First-principles data

| formula | symmetry | case | observed | method | remark | result |
|---|---|---|---|---|---|---|
| BiSbS3 | - | sheet, +2.4% biaxial strain in its plane | - | PBE0@PBE | - | IP 7.13 eV |
| M-YTaO4 | C2/c | - | optical gap = 5.0 eV (single crystal, absorption edge from Tauc plots of polarized transmittance) | HSE06@PBE | - | calculated direct gap Eg,dir 6.049 eV |
| clinopyroxene VNaGe₂O₆ | - | - | - | r²SCAN | - | largest on-site spin moment 1.850 μ_B |
| orthorhombic ReNb₂WS₈ | Pmm2 | - | - | rev-vdW-DF2 | - | formation enthalpy -1.06 eV per atom |
| rubidium-intercalated graphite (RbC₈) | - | - | - | RPBE | - | V/N 14.1 Å³/atom |
| rhombohedral Ag₂Ge₂O₃ | R3̄m | under 3 GPa pressure | - | PET-OMAD-S (machine-learned potential) | without LO-TO splitting | highest phonon wavenumber at q = 0 (without LO–TO splitting) 688 cm⁻¹ |
| Ga4PAsSb2 | Cm | -0.8% biaxial strain in the (001) plane | - | optB88-vdW | - | calculated band gap 0.00 eV |
| rhombohedral NbTaLiNaO₆ | R3 | -2.4% equibiaxial strain in (0001), other strain components zero | - | HSE06@PBE | - | calculated band gap 5.24 eV |
| tetragonal CuCoLa₂Sb₄ | P4̄m2 | - | - | GGA-PBE | - | DOS within ~0.2 eV of EF 0.695 states/eV per atom; DOS spin polarization near EF -36.41 %; largest on-site spin moment 1.013 μ_B |
| tetragonal lanthanum orthotantalate (LaTaO₄) | P4̄m2 | - | - | HSE06@PBE | - | calculated band gap 3.89 eV |
| orthorhombic NiPdSi₂ | Pmn2₁ | -0.5% isotropic strain within the (100) plane | - | GGA-PBE | - | lattice parameter along the a axis 3.436 Å; b-axis lattice constant 5.413 Å; c-axis lattice parameter 5.896 Å; density ρ 6.702 g/cc; average nearest-neighbor distance 2.357 Å; shortest center-to-vertex distance in the Si coordination polyhedron 2.354 Å |
| BaSrTi2O6 | Pm | at 3 GPa | - | vdW-DF-C09 | doubtful | hole conductivity effective mass (directional harmonic mean) 1.106 m_e |
| hexagonal Y166 (YMn₆Sn₆) | P6/mmm | uniaxial strain ∥ [0001]: -1.2% | - | GGA-PBE | - | total magnetic moment per atom 0.98 μB/atom |
| tetragonal MoW₂Ta₂ | I4mm | +3% isotropic strain within the (001) plane | - | PET-OMat-S (machine-learned potential) | - | V/N 17.4 Å³/atom |
| Cu2PbO2 | C2/c | -2.25% biaxial strain in the (010) plane, other dimensions held | - | SCAN | - | effective mass of electrons 0.38 m_e |
| monoclinic ZrGeSi | C2/c | - | - | PET-OMat-S (machine-learned potential) | - | V/N 17.6 Å³/atom |
| tetragonal HfGeN₂ | P4/nmm | - | - | MACE-MPA-0 (machine-learned potential) | - | V/N 13.4 Å³/atom |
| tetragonal sodium lanthanum titanate (NaLaTi₂O₆) | P4/mmm | - | - | HSE03 | - | calculated band gap 3.13 eV |
| tungsten(IV) sulfide (WS₂) | - | two-dimensional crystal, uniaxially strained by +1.5% along a shortest lattice vector | - | GGA-PBE | - | electron affinity (EA) 3.97 eV |
| monoclinic Ga₄P₃N | Cm | +1.2% isotropic strain within the (010) plane | - | SevenNet-l3i5 (machine-learned potential) | - | strain energy per atom 2.333 meV per atom; average in-plane stress (tensile positive) 1.676 GPa |
| orthorhombic ordered SnS₀.₅Se₀.₅ | Pmn2₁ | - | - | rVV10 | without LO-TO splitting | highest phonon wavenumber at q = 0 (without LO–TO splitting) 240 cm⁻¹ |
| monoclinic MoCrO₆ | P2₁/m | - | - | rev-vdW-DF2 | - | effective mass of electrons 1.62 m_e |
| Mg2AsCl | R3m | - | - | HSEsol | - | calculated band gap 0.54 eV |
| PaOBr3 | C2/m | +3.6% shear strain between [100] and [010] | - | CHGNet 0.3.0+D3(BJ) (machine-learned potential) | without LO-TO splitting | highest phonon wavenumber at q = 0 (without LO–TO splitting) 471 cm⁻¹ |
| C14 Al₂Hf | - | +3% equibiaxial strain in (0001), other strain components zero | - | SCAN | doubtful: the average over energy may be far from the value at the Fermi level itself, and can even change the other way | DOS within ~0.4 eV of EF 0.372 states/eV per atom |
| monoclinic Mo₂WN₃ | C2/m | [001]–[010] shear strain: +6.75% | - | DFT-LDA | - | calculated band gap 0.00 eV |
| tetragonal niobium(III) nitride (NbN) | I4₁md | - | NbN (hexagonal): Young's modulus = 480 GPa; NbN (phase not stated): shear modulus = 156 GPa (isotropic average) | GGA-PBE | - | Hill shear modulus 232.8 GPa; isotropic Young's modulus in the Voigt–Reuss–Hill (VRH) scheme 559.9 GPa; elastic stiffness constant C11 687.5 GPa; elastic stiffness constant C12 143.1 GPa; elastic stiffness constant C13 139.4 GPa |
| trigonal Bi₂NiRu | P3̄m1 | -0.8% isotropic strain within the (0001) plane | - | MACE-MPA-0 (machine-learned potential) | - | strain energy per atom 0.984 meV per atom; average in-plane stress (tensile positive) -0.980 GPa |
| rock-salt yttrium monoarsenide | - | under 4.5 GPa pressure | YAs (Fm-3m) at ambient pressure: volume = 24.21 Å³/atom (diffraction) | GGA-PBE | - | V/N 23.4 Å³/atom |
| orthorhombic Sc₅GaN₆ | Amm2 | -1.5% equibiaxial strain in (001), other strain components zero | - | r²SCAN | - | average nearest-neighbor distance 2.078 Å; shortest center-to-vertex distance in the Sc coordination polyhedron 2.052 Å; distance from scandium to the furthest atom in its first coordination sphere 2.215 Å |
| orthorhombic AlB₃N₄ | Pmm2 | - | - | PBE+D3(BJ) | - | effective mass of electrons 0.85 m_e |
| monoclinic niobium(IV) telluride | C2/m | - | band gap = 0 eV (a metal, no gap) | PBE+D3(BJ) | - | calculated band gap 0.00 eV |